First-principles data

tetragonal YIn<sub>2</sub>AlN<sub>4</sub> (space group I-4m2), on the lattice of YSc2AlN4 by DFT (PBE) → computed band gap 0.4 eV
GeSb<sub>2</sub>SeTe<sub>3</sub>, free-standing 2D crystal, +1% uniaxial strain along a shortest lattice vector, other dimensions held by hybrid DFT (HSE06) (remark: doubtful: the step to a band edge, which was taken from another method's bands, may not hold here) → computed band gap 0.5 eV
rhombohedral GaAlO<sub>3</sub> (space group R3c), -2% biaxial strain in the (0001) plane by HSE06@PBE → computed band gap 5.6 eV [measured: GaAlO3 (alloy, R-3c): band gap 6.45 eV (film, XPS energy-loss onset)]
Sn2ZrTiO6 (space group P4/mmm) by WC → computed band gap 1.1 eV